Simulation summary

sX-LDA gives Cr at the Si position in wadsleyite (Mg₂SiO₄) (substituted fraction x = 1/4) a theoretical widest gap near the Fermi level of 3.948 eV, a theoretical gap between filled and empty levels of 3.948 eV, a net spin moment of the cell of 2 μB and a largest spin moment on one atom of 2.361 μB. When undoped Mg2SiO4 (forsterite, Pnma) is measured, the band gap is 8.4 eV (single crystal). r2SCAN gives Fe at the Zn position (next to 4 Se) in Zn₃SSe₂ (P31m, #157) (substituted fraction x = 1/18) a theoretical widest gap near the Fermi level of 0.956 eV and a theoretical gap between filled and empty levels of 0.000 eV. GW (G0W0@r2SCAN) predicts that H₄Pb₂CuO₄Cl₂ (P4mm, #99) has a theoretical widest gap near the Fermi level of 3.522 eV and a theoretical gap between filled and empty levels of 3.522 eV. r2SCAN+rVV10 predicts that a neutral Mg vacancy in CaMg₂S₃ (Immm, #71) (30-atom simulation cell) (remark: doubtful: the moment doesn't fit the electron count, so bands are partly filled on this k-mesh) has a theoretical widest gap near the Fermi level of 3.472 eV and a theoretical gap between filled and empty levels of 0.000 eV. HISS predicts that Te at the S position (site 3 of 7) in a sheet of W₅S₇Se₃ (substituted fraction x = 1/14) has a theoretical widest gap near the Fermi level of 2.377 eV and a theoretical gap between filled and empty levels of 2.377 eV. PBE0 predicts that N at the P position (next to 1 Al and 3 Ga) in Ga₄AlP₂Sb₃ (Cm, #8) (substituted fraction x = 1/6) (remark: doubtful) has a theoretical widest gap near the Fermi level of 0.554 eV and a theoretical gap between filled and empty levels of 0.554 eV. HISS gives a neutral Cu interstitial in KBaVF6 (P3m1) (27-atom cell) (remark: doubtful) a theoretical widest gap near the Fermi level of 1.888 eV. r2SCANh predicts that Nb at the In position in delafossite CuInO₂ (substituted fraction x = 1/7) (remark: doubtful: the moment doesn't fit the electron count, so bands are partly filled on this k-mesh) has a theoretical widest gap near the Fermi level of 1.004 eV, a theoretical gap between filled and empty levels of 0.000 eV, a net spin moment of the cell of 1.5 μB and a largest spin moment on one atom of 0.886 μB. r2SCAN+rVV10 gives C at the N position (site 2 of 4) in Sc₇GaN₈ (C2/m, #12) (substituted fraction x = 1/24) a theoretical widest gap near the Fermi level of 0.442 eV and a theoretical gap between filled and empty levels of 0.000 eV. HISS predicts that Al at the Ta position in Ba₃SrTa₂O₉ (P-3m1, #164) (substituted fraction x = 1/4) (remark: doubtful) has a theoretical widest gap near the Fermi level of 2.636 eV. HSE06 gives Zn3Ta2O8 (C2/c) a theoretical widest gap near the Fermi level of 5.405 eV and a theoretical gap between filled and empty levels of 5.405 eV. Experimentally, it has a band gap of 4.5 eV (powder, UV-Vis diffuse reflectance). r2SCAN gives In at the Nb position in monoclinic AlNbO₄ (substituted fraction x = 1/6) a theoretical widest gap near the Fermi level of 2.912 eV and a theoretical gap between filled and empty levels of 0.340 eV. HSE06 predicts that a neutral Te vacancy in CdZn₂STe₂ (I-4m2, #119) (30-atom simulation cell) has a theoretical widest gap near the Fermi level of 1.951 eV and a theoretical gap between filled and empty levels of 1.951 eV. N12 gives Ag at the K position in Rb₂KRhF₆ (Fm-3m, #225) (substituted fraction x = 1/4) a theoretical widest gap near the Fermi level of 1.332 eV and a theoretical gap between filled and empty levels of 1.332 eV. HSE06 gives Si substituting for Ga (site 7 of 7) in Ga7P4As3 (Cm) (1 in 14) a theoretical widest gap near the Fermi level of 1.657 eV and a theoretical gap between filled and empty levels of 0.000 eV. PBE0-1/3 predicts that In at the Ga position (site 3 of 3) in Ga₃AlAs₂Sb₂ (Pm, #6) (substituted fraction x = 1/12) has a theoretical widest gap near the Fermi level of 1.409 eV and a theoretical gap between filled and empty levels of 1.409 eV. BLYP gives In at the Sr position (9-fold site) in n = 3 Ruddlesden–Popper Sr₄Ti₃O₁₀ (dopant: In, 25%) a theoretical widest gap near the Fermi level of 0.917 eV and a theoretical gap between filled and empty levels of 0.000 eV. Experiment gives Sr4Ti3O10 (I4/mmm) a band gap of 3.39 eV (film, 49.3 nm, in the basal plane, ellipsometry and reflectivity). BEEF-vdW predicts that Sb at the S position in Cu₂InBS₄ (I-4, #82) (substituted fraction x = 1/20) has a theoretical widest gap near the Fermi level of 0.699 eV and a theoretical gap between filled and empty levels of 0.089 eV. r2SCAN gives Cd4HgSe2Te3 (Cm) a theoretical widest gap near the Fermi level of 0.328 eV and a theoretical gap between filled and empty levels of 0.328 eV. HISS predicts that a neutral Se vacancy (site 3 of 3) in Ge₂SSe (P3m1, #156) (48-atom simulation cell) has a theoretical widest gap near the Fermi level of 0.633 eV and a theoretical gap between filled and empty levels of 0.633 eV. When undoped Ge2SSe (alloy, Pnma) is measured, the band gap is 1.28 eV (optical absorption). TASK predicts that beta-InSe has a theoretical widest gap near the Fermi level of 1.549 eV and a theoretical gap between filled and empty levels of 1.549 eV. Experiment gives it a band gap of 1.34 eV (as the energy of the lowest free exciton, at 17 K, by optical absorption, on a single crystal). PBE0 predicts that Fe substituting for Co in Rb2CoSe2 (Ibam) (1 in 6) (remark: not the ground state) has a theoretical widest gap near the Fermi level of 3.131 eV, a theoretical gap between filled and empty levels of 3.131 eV, a net spin moment of the cell of 19 μB and a largest spin moment on one atom of 3.630 μB. HSE06 gives In₅GaSb₆ (P2, #3) a theoretical widest gap near the Fermi level of 0.288 eV and a theoretical gap between filled and empty levels of 0.288 eV. HSE06 gives Pt at the Ir position in Rb₃IrO₄ (I4/mmm, #139) (substituted fraction x = 1/4) a theoretical widest gap near the Fermi level of 1.558 eV, a theoretical gap between filled and empty levels of 1.558 eV and a largest spin moment on one atom of 1.105 μB.